Calculated properties

Within PBEsol, a neutral P antisite on the Mo site (site 2 of 2) in molybdenum phosphide (MoP) (space group P63/mmc, hexagonal) (Mo-rich case, periodic cell with 32 atoms) is found to have an E_f of 4.99 eV.
the rutile germanium oxide (110) surface (6.3 Å thick film) was studied in r2SCAN, where its surface energy γ equals 0.95 J m-2.
Sc4Fe3CoRh4 (space group P2/m, monoclinic) was studied in PBE, where its average nearest-neighbor distance around Fe (CN = 6) equals 2.492 Å and its average nearest-neighbor distance around Co (CN = 6) equals 2.510 Å.
Within r2SCAN, W substituting for Ta (next to 4 Nb and 4 Ta) in Ta3Nb (space group Fm-3m) (1 in 24) is found to have a density of states N(E) averaged over approximately E_F ± 0.4 eV of 1.214 states/eV per atom.
Within PBE, the (100) surface of Ba2CdAs2 (space group Cmc21) (6.8 Å film) is found to have an ionization energy of 3.36 eV.
the ordered Cd0.5Zn0.5S (11-20) surface (space group R3m, rhombohedral) (5.9 Å thick film) was studied in HSE06@PBE, where its EA equals 3.59 eV.
The (100) surface of ThOS (space group P4/nmm) (9.8 Å film) was studied in TPSS, where its EA equals 2.91 eV.
A sheet of hexagonal GaTe (space group P63/mmc) (2 layers) was studied in PBE+D3(BJ), where its EA equals 4.07 eV.
Within PBE+D3(BJ), a sheet of Sb2S3 (space group C2/m) (2 layers) is found to have an ionization energy of 5.85 eV.
Within revPBE, the ordered PtGe0.5Si0.5 (110) surface (space group Pmc21, orthorhombic) (9.3 Å thick film) (remark: doubtful: it includes the strain energy of another functional's geometry) is found to have a surface energy γ of 0.84 J m-2.
Within r2SCAN, the (001) surface of W2Mo (space group I4/mmm) (4.7 Å film) is found to have a calculated band gap of 0.00 eV.
the VNiP (110) surface (space group F-43m, cubic) (5.7 Å thick film) was studied in PBEsol, where its surface energy γ equals 1.58 J m-2.
Within PBEsol, the (100) surface of monoclinic GaAlO3 (space group C2/m) (5.8 Å film) is found to have an ionization energy of 6.86 eV.
Within HSEsol, Ti-site Ga in a sheet of ZrTiP2Cl2 (1-in-6 replacement) (remark: doubtful) is found to have an EA of 5.91 eV.
IrRu3Rh6Ni2Al12 (space group Fmm2, orthorhombic) was studied in PBE, where its volume per atom equals 13.3 Å^3/atom.
Li3Mo2AlO6 (space group C2/m, monoclinic) was studied in LDA, where its formation energy from the elements equals -2.57 eV per atom.
the MoSnSi (0001) surface (space group P3212, trigonal) (11.7 Å thick film) was studied in HSE03, where its calculated band gap equals 0.00 eV.
Within PBE, post-perovskite calcium iridate is found to have a volume per atom of 11.7 Å^3/atom. As measured, it has a volume of 11.29 Å³/atom (2 K, diffraction).
Mn substituting for Cu (4-fold site) in SrCu2Sb2 (space group Cmme) (1 in 12) was studied in PBEsol, where its density of states N(E) averaged over approximately E_F ± 0.4 eV equals 0.265 states/eV per atom, its spin polarization near E_F equals 9.77 %, its total magnetization of the cell equals 3.632 μB and its maximum local spin moment equals 3.436 μB.
Within rSCAN, ThHfPd6 (space group P63/mmc) (remark: doubtful: it includes the strain energy of another functional's geometry) is found to have a formation energy from the elements of -0.90 eV per atom.
Within SevenNet-l3i5 (machine-learned potential), ordered Sn0.5Si0.5O2 (space group C2221, orthorhombic) is found to have a Voigt–Reuss–Hill shear modulus of 15.95 GPa and an E_Hill of 29.36 GPa.
Within r2SCAN, the ordered Sc0.5Al0.5N (010) surface (space group Pmmn, orthorhombic) (4.4 Å thick film) (remark: doubtful: it includes the strain energy of another functional's geometry) is found to have a surface energy γ of 1.13 J m-2.
Within PBEsol, MnRuP2 (space group Pmn21, orthorhombic) is found to have a formation energy from the elements of -0.67 eV per atom.
Within PBE, N substituting for S in a sheet of PtSSe (1 in 12) (remark: doubtful) is found to have a workfunction of 5.45 eV.